Simulation summary

| Compound | Space group | experiment | Theory | MLIP-predicted bulk modulus (Reuss average) at 300 K [GPa] |
|---|---|---|---|---|
| monoclinic aluminum tantalum oxide (AlTaO4) | C2/m, no. 12 | - | PET-OMAD, Reuss's bound at 300 K (on a structure that the potential relaxed and DFT didn't) | 183 |
| hexagonal manganese oxide (MnO) | P63/mmc, no. 194 | MnO (Fm-3m): bulk modulus 148 GPa (350 K, adiabatic) | PET-OMat, Reuss's bound at 300 K (on a structure that the potential relaxed and DFT didn't) | 134 |
| monoclinic iron oxide (Fe2O3) | C2, no. 5 | Fe2O3 (corundum type, R-3c): bulk modulus 219 GPa (single crystal, 300 K, single-crystal X-ray diffraction) | a learned potential, Reuss's bound at 300 K, on a structure that the potential relaxed and DFT didn't | 174 |
| MnBO3 | C2/c | - | a learned potential, Reuss's bound at 300 K, on a structure that the potential relaxed and DFT didn't | 156.1 |